PBEsol predicts that V4SiTe8 in F-43m has a total magnetic moment per atom of 0.31 μ_B/atom.
r2SCAN gives MgSiN2 in I-42d, tetragonal (lattice parameters set to CdSiN2 values) a low-frequency dielectric constant of 10.5. Experiment gives unstrained MgSiN2 (Pna21) a static permittivity of 9.5 (powder).
r2SCAN gives ordered Mg0.5Cd0.25Hg0.25S0.5Se0.5 in Pmm2, orthorhombic a low-frequency dielectric constant of 10.0.
OFR2 gives Zr2AuAs4 in P-4m2, tetragonal (lattice parameters set to Zr2CuAs4 values) a theoretical band gap of 0.00 eV.
r2SCAN-L gives Hf2GeN in P6_3/mmc, hexagonal (under biaxial strain of -2.4% in the (0001) plane) a theoretical band gap of 0.00 eV.
HSE06 gives MgZnSSe in R3m a theoretical band gap of 3.05 eV.
PET-MAD-S 1.6 (machine-learned potential) gives Zr6RuAlC4 in P-6m2 a GH of 100.4 GPa, an aggregate Young's modulus Y (VRH) of 248.4 GPa, an elastic stiffness coefficient c11 of 313.0 GPa, an elastic stiffness coefficient c12 of 78.64 GPa, an elastic stiffness coefficient c13 of 84.62 GPa and an elastic stiffness coefficient c33 of 293.7 GPa.
HSE06 predicts that MoNi5 in Cmmm, orthorhombic (P = 8 GPa) has a lowest zone-center optical phonon frequency (negative if imaginary) of 173.6 cm-1.
HSE06 gives ordered Mg0.8Zn0.2O in I4/mmm, tetragonal (P = 9 GPa) a theoretical band gap of 4.96 eV.
HSE06 gives Sr5Mg in P-6m2, hexagonal a ΔEf of 0.05 eV per atom.
PET-MAD-S 1.6 (machine-learned potential) gives ordered In0.4Al0.6As0.4Sb0.6 in Imm2, orthorhombic a lowest zone-center optical phonon frequency (negative if imaginary) of 38.37 cm-1.
r2SCAN predicts that Sr2PtAuN in P4/mmm has a ρ(300 K) of 12.3 μΩ-cm.
r2SCAN+rVV10 gives Ni5SbTe2 in I4/mmm, tetragonal (remark: without LO-TO splitting) a highest phonon wavenumber at q = 0 (without LO–TO splitting) of 267 cm-1.
PBEsol predicts that KCN in Pnma has a lowest zone-center optical phonon frequency (negative if imaginary) of 20.28 cm-1.
DD-r2SCANH predicts that ilmenite MgTiO3 (under uniaxial strain of -1.5% in the [0001] direction) has a theoretical smallest valence-to-conduction band gap at the same k-point of 5.980 eV. As measured, unstrained MgTiO3 (geikielite, R-3) has a band gap of 3.7 eV.
PET-OMAD-S (machine-learned potential) predicts that SrMg2PtGa in I4mm, tetragonal has a bulk modulus B0 of 52 GPa.
r2SCAN gives Ag2SiS2Te in Imm2 a ΔEf of -0.34 eV per atom.
PET-OMat-S+D3(BJ) (machine-learned potential) predicts that ScCuSSe in P3m1, trigonal has a volume per atom of 19.2 Å³ per atom.
HISS+SOC gives AlRuPdIn in F-43m (remark: without LO-TO splitting) a highest phonon wavenumber at q = 0 (without LO–TO splitting) of 248 cm-1.
PBEsol predicts that Ca2Cu2In in Immm, orthorhombic has a lowest zone-center optical phonon frequency (negative if imaginary) of 87.64 cm-1, an electron-phonon coupling strength λ of 0.255 and an electronic mean free path at T = 300 K of 11.54 nm.
PBEsol+SOC predicts that Nb5Fe in P4/mmm, tetragonal (under biaxial strain of +0.8% in the (001) plane) has a total magnetic moment per atom of 0.09 μ_B/atom.
r2SCAN+rVV10 predicts that Pd2Si in Fm-3m, cubic has a bulk modulus B0 of 181 GPa.
SCAN+rVV10 gives NiCu3In2 in P-3m1 a volume per atom of 14.1 Å³ per atom.
MACE-MPA-0 (machine-learned potential) predicts that AgBiO2 in R-3m, rhombohedral has a highest zone-center phonon frequency of the computed cell of 493.0 cm-1.
PBEsol gives YSc2GaN4 in Cmmm, orthorhombic (under biaxial strain of -0.8% in the (001) plane) a lowest zone-center optical phonon frequency (negative if imaginary) of 79.72 cm-1.
PBEsol gives Cd2CuInSe4 in Cm, monoclinic a theoretical band gap of 0.00 eV. Experiment gives Cd2CuInSe4 (alloy, F-43m) a band gap of 1.05 eV.
PBEsol gives KInO2 in P6_3/mmc, hexagonal (remark: doubtful: two programs disagree under PBEsol) a κph ∥ c at 300 K of 5.008 W/m-K.
HSE06 predicts that Rb2ThAu2Se4 in C2/m, monoclinic (lattice parameters set to Rb2ThAu2Te4 values) has a theoretical smallest valence-to-conduction band gap at the same k-point of 1.851 eV.
LDA gives W2RhC in P6_3/mmc, hexagonal a ΔEf of -0.04 eV per atom.
MS-B86bl predicts that BaMg2AuZn in I4mm, tetragonal has a density of electronic states g(E) within roughly 0.2 eV on either side of the Fermi level of 0.681 states/eV per atom.
r2SCAN gives In2AlP2As in I-4m2, tetragonal (under biaxial strain of -0.8% in the (001) plane) (remark: without LO-TO splitting) a highest phonon wavenumber at q = 0 (without LO–TO splitting) of 406 cm-1.
PET-MAD-S 1.6 (machine-learned potential) gives NbMo5 in P4/mmm, tetragonal an elastic stiffness coefficient c44 of 81.10 GPa, a Voigt-Reuss-Hill Poisson ratio ν_VRH of 0.274, an isotropic aggregate VP of 5.412 km/s, a speed of sound (shear waves, polycrystal) of 3.021 km/s and a θD from the mean sound velocity of 396.4 K.